DFT results

Task: estimate the GGA-PBEsol result for GaCu32Li16Ge3Si12 (Im-3m, no. 229) (wavelength: 633, thickness: 10).
Answer: a* (CIE 1976 L*a*b*) 9, color coordinate b* -23, C* 25, total solar absorptance of a smooth, flat surface 30 %, daylight transmittance at a film thickness of 10 nm 58 % and photon-energy span of the hyperbolic band 0.00 eV

Q: What does r2SCAN meta-GGA give for Al4Be20RuCo4Si (R3m, no. 160)?
A: The E_f is -0.33 eV per atom.

Q: What does r2SCAN meta-GGA give for the (11-21) intermetallic KAu5 surface (P6/mmm, no. 191)?
A: The specific surface energy is 0.75 J m-2.

Q: What does r2SCAN meta-GGA give for the (001) AcHO surface (P4/nmm, no. 129)?
A: The specific surface energy is 0.49 J m-2.

Task: estimate the r2SCAN meta-GGA result for Sc3V5N (P4/mmm).
Answer: shear modulus 60 GPa and E 154 GPa

Task: estimate the r2SCAN with the gap of HSE06, with independent particles result for VSn5Zn5LiN12 (Pc, no. 7).
Answer: film extinction coefficient at 193 nm 1.31 and 193 nm refractive index (RI) of the film 2.35

Q: What does HSEsol give for Cs4NaSn8TeI3Cl16 (P1)?
A: The E_f is -1.25 eV per atom.

Q: What does BSE on r2SCAN give for the bismuth mercury oxide Bi2Hg3O6 (R-3c, no. 167) (element: O)?
A: The BSE core-exciton binding energy of the first O K-edge peak is 1.5 eV and the X-ray linear dichroism (XLD) at the oxygen K edge is 1.32 Mb.

In the lab, Mo2SeS3 (alloy, P63/mmc) shows an optical gap of 1.79 eV (1 layer, photoluminescence).
Task: estimate the HSE06+D3 result for Mo2SeS3 (P3m1).
Answer: theoretical electronic band gap 1.14 eV

Q: What does r2SCAN meta-GGA give for YGeTe3 (R-3)?
A: The E_f is -0.89 eV per atom.

Task: estimate the r2SCAN meta-GGA result for intermetallic Eu2Cu3Ag6In8 (R-3m, no. 166).
Answer: compression modulus 76 GPa

Task: estimate the Eliashberg theory (on r2SCAN's linear response, with PBEsol's spin-orbit correction) result for intermetallic Nb7Bi (Im-3m, no. 229) (spin-orbit: if heavy).
Answer: clean-limit coherence length (r2SCAN, with any SOC correction) 358 nm and λ × mean-squared phonon energy from r2SCAN (SOC correction included, if any) 179 meV²

Task: estimate the r2SCAN+U result for Sr2Ni3O8 (C2/m).
Answer: mean atomic volume 12.0 A^3/atom

Q: What does r2SCAN meta-GGA give for Mg2BiSbO6 (R3, no. 146)?
A: The theoretical electronic band gap is 3.53 eV.

Task: estimate the r2SCAN+rVV10 result for the (112) surface of Ag2NOF7 (C2).
Answer: specific surface energy 0.20 J m-2

Q: What does r2SCAN meta-GGA give for MgCoCrS4 (Imma)?
A: The compression modulus is 95 GPa.